{"formula": "Co2SSe", "sg": "#3", "xc": "r2SCAN+rVV10", "net moment [μB per atom]": 0.00}
{"formula": "Ba2IrPtZn6", "sg": "Fm-3m", "case": "(111) surface, ending in Pt over BaZn3", "xc": "DFT-r2SCAN", "work function [eV]": 3.35}
{"formula": "BaLa2O5Pd(110) surface", "sg": "#127", "case": "top layer a half-occupied layer of Ba2O2, then La", "xc": "DFT-r2SCAN", "filled surface states above valence top [eV]": 0.24, "empty surface states below conduction bottom [eV]": 0.23, "tensile surface stress averaged over directions [N/m]": 0.6}
{"formula": "Ga2Mg4Sr(001) surface", "sg": "#65", "case": "top layer SrMg2, then Mg2Ga2", "xc": "DFT-r2SCAN", "work function [eV]": 3.20}
{"formula": "ThAgIn", "sg": "P63/mmc", "case": "neutral Ag vacancy, Ag-rich", "xc": "DFT-r2SCAN", "defect formation energy [eV]": 1.01}
{"formula": "zinc-blende AsB", "case": "N_i migration, 1+ charge state", "xc": "CCSD(T) embedded in RPA+", "remark": "The program warned of gap_may_close; The region's orbitals weren't clearly set apart from the rest in both structures, so the two regions may not be alike; this method missed its lab check", "migration barrier (in all three dimensions) [eV]": 1.59}
{"formula": "Ag2CuP4O12", "sg": "C2/c", "case": "(001) surface, ending in Ag (out of AgPO2) over O, O, P, O, PO2 (out of AgPO2), CuO2 and AgPO2", "xc": "DFT-r2SCAN", "calculated gap at face [eV]": 1.13}
{"formula": "HfNTi(110) surface", "sg": "#65", "case": "top layer a half-occupied layer of N, then Hf", "xc": "DFT-r2SCAN", "work function [eV]": 4.42}
{"formula": "CdHgMg2Se4", "sg": "#121", "case": "Cr replacing Mg (Cr_Mg)", "xc": "DFT-HSE06", "transition level above valence band (+1/0) [eV]": 0.66, "transition level below conduction band (+1/0) [eV]": 1.32}
{"formula": "La2CoMnO6", "sg": "R-3", "case": "(10-14) surface, ending in O over O and La2CoMnO2, from the bulk band edges", "xc": "r2SCAN+U", "ionization potential [eV]": 5.68}
{"formula": "HfO4Zr", "sg": "#7", "case": "Ta–Al defect pair (Ta_Hf–Al_Hf), ordered alloy phase", "xc": "DFT-r2SCAN", "metastable transition level above valence band (-2/-3) [eV]": 4.50}
{"formula": "Ag2B2S3Se", "sg": "#5", "case": "neutral B vacancy (V_B), μ_B at the B-rich limit", "xc": "DFT-r2SCAN", "unrelaxed formation energy [eV]": 3.14}
{"formula": "BaGeO6Te", "sg": "#149", "case": "N replacing O (N_O)", "xc": "r2SCAN with HSE06 band edges", "transition level above valence band (+1/0) [eV]": 1.40, "transition level below conduction band (+1/0) [eV]": 3.63, "transition level above valence band (0/-1) [eV]": 2.98, "transition level below conduction band (0/-1) [eV]": 2.04}
{"formula": "Ba3Lu4O9(10-14) surface", "sg": "#146", "case": "top layer BaO, then Lu and, on the other side, top layer Lu, then 2 O, BaO, Lu, O, O, Lu, BaO, 2 O, Lu and BaO", "xc": "DFT-r2SCAN", "mean surface energy [J/m²]": 1.21, "mean tensile surface stress averaged over directions [N/m]": 0.8}
{"formula": "Ag2ZnSiTe4", "sg": "I-4", "case": "Zn on Si's site", "xc": "r2SCAN+rVV10 with HSE06 band edges", "transition level above valence band (0/-1) [eV]": 0.08, "transition level below conduction band (0/-1) [eV]": 1.48, "transition level above valence band (-1/-2) [eV]": 0.42, "transition level below conduction band (-1/-2) [eV]": 1.14}
{"formula": "BBa2Ga2Ir2(001) surface", "sg": "#12", "case": "top layer Ba, then Ga", "xc": "DFT-r2SCAN", "surface energy [J/m²]": 0.42}
{"formula": "Sc2O3", "sg": "Ia-3", "case": "Cu migration by the interstitial mechanism, bixbyite, charge +2, unpaired electrons: 1", "xc": "DFT-r2SCAN", "migration barrier (in all three dimensions) [eV]": 0.68}
{"formula": "Bi2OSr4", "sg": "#107", "case": "neutral O vacancy (V_O), μ_O at the O-rich limit", "xc": "r2SCAN+rVV10", "defect formation energy [eV]": 6.49}
{"formula": "Ta2V0.25Mg0.75O6", "sg": "#136", "case": "disordered solid solution", "xc": "r2SCAN+U", "mixing energy [meV/atom]": 0.1, "interaction parameter [eV per shared site]": 0.005, "density [g/cm³]": 7.88, "volume above Vegard's law [%]": 0.0}
{"formula": "half-Heusler PtSbY(100) surface", "case": "top layer YSb, then Pt and, on the other side, top layer Pt, then YSb", "xc": "DFT-r2SCAN", "mean surface energy [J/m²]": 1.27, "mean tensile surface stress averaged over directions [N/m]": 0.1}
{"formula": "O13V6", "sg": "#12", "xc": "DFT-r2SCAN", "volume [Å³ per atom]": 11.4, "lab value": "volume = 11.49 Å³/atom (diffraction)"}
{"formula": "BaBiFMg", "sg": "#129", "case": "Bi-on-F antisite defect (Bi_F), optimal growth conditions for forming the defect", "xc": "r2SCAN+rVV10 with HSE06 band edges", "formation energy with Fermi level in mid gap [eV]": 4.05}
{"formula": "CaF3K", "sg": "#62", "case": "F vacancy (V_F), 4c position, (x, y, z) = (0.47, 0.25, 0.58)", "xc": "r2SCAN with HSE06 band edges", "unpaired electrons (charge +1)": 0.00, "unpaired electrons (charge 0)": 1, "unpaired electrons (charge -1)": 0.00}
{"formula": "NbxAl1−xB2 (x = 0.25)", "sg": "#191", "case": "disordered solid solution", "xc": "DFT-r2SCAN", "energy of formation [eV per atom]": -0.20}
{"formula": "Si4Y3(010) surface", "sg": "#63", "case": "top layer Y, then 2 Si", "xc": "DFT-r2SCAN", "work function [eV]": 2.61}
{"formula": "CoSTe", "sg": "#156", "xc": "r2SCAN+rVV10", "nearest neighbours (Co–S) [Å]": 2.25, "nearest neighbours (Co–Te) [Å]": 2.54}
{"formula": "In6O12W", "sg": "#148", "case": "O vacancy (V_O), 18f site at (0.02, 0.18, 0.88)", "xc": "r2SCAN with HSE06 band edges", "remark": "further charges may be stable", "emission width at 300 K (hole capture at charge +1) [eV]": 0.67}
{"formula": "21R-SiC", "sg": "R3m", "case": "interstitial Si", "xc": "r2SCAN with HSE06 band edges", "remark": "further charges may be stable", "emission width at 300 K (hole capture at charge +3) [eV]": 0.32}
{"formula": "CuO6RhSr3", "sg": "#15", "xc": "DFT-r2SCAN", "net moment [μB per atom]": 0.00}
{"formula": "As4In2MgSn(110) surface", "sg": "#121", "case": "top layer In2As2, then MgSnAs2, from the bulk band edges", "xc": "r2SCAN+rVV10", "ionization potential [eV]": 5.35}
{"formula": "calcium ferrite-type Al2CaO4(101) surface", "sg": "#62", "case": "top layer O (out of AlO), then a half-occupied layer of O, Al (out of AlO) and Ca", "xc": "DFT-r2SCAN", "surface energy [J/m²]": 1.73}
{"formula": "CeY3S6", "sg": "P21/m", "case": "(30-1) surface, ending in S over 2 S, from the bulk band edges", "xc": "DFT-r2SCAN", "electron affinity [eV]": 4.90}